Simulation summary

## SnGe$_{12}$Si$_{3}$ (Pm)
vdW-DF-cx results
calculated VBM–CBM gap: 0.0 eV

## Mg$_{4}$PdCu$_{3}$ (P4/mmm)
r²SCAN results
ΔE$_{f}$: -0.2 eV atom⁻¹

## SrCa2In2As4 (P1), Cm order
PET-OMAD-S (machine-learned potential) results
E − E(C2/m ordering): -5.613 meV/atom

## InAl3O6 (C2/m)
HSE results
calculated VBM–CBM gap: 5.0 eV

## NpAl$_{3}$ (Pm$\bar{3}$m), +1.5% uniaxial strain along [110]
LDA (VWN) results
remark: not the ground state
N(E) within ~0.2 eV of E$_{F}$: 1.991 states/eV per atom
average Fermi velocity: 1.164 10⁵ m/s
degree of spin polarisation around E$_{F}$: 74.31 %
largest local magnetic moment (spin contribution): 3.338 Bohr magnetons
measured: unstrained NpAl3 (Pm-3m): ordered moment 1.3 μB (polycrystal, for Np, neutron diffraction and 237Np Mössbauer spectroscopy)

## BaCuZn$_{2}$ (Cmcm)
GGA-PBEsol results
cell volume per atom: 22 Å³/atom

## NaGeO (I4/mmm)
MACE-MPA-0 (machine-learned potential) results
ΔE$_{f}$: -1.1 eV atom⁻¹

## C$_{2}$H$_{10}$N$_{2}$OSe$_{3}$W (P2$_{1}$/c), on the lattice of C2H10N2OS3W
OFR2 results
conduction-band effective mass: 2.77 mₑ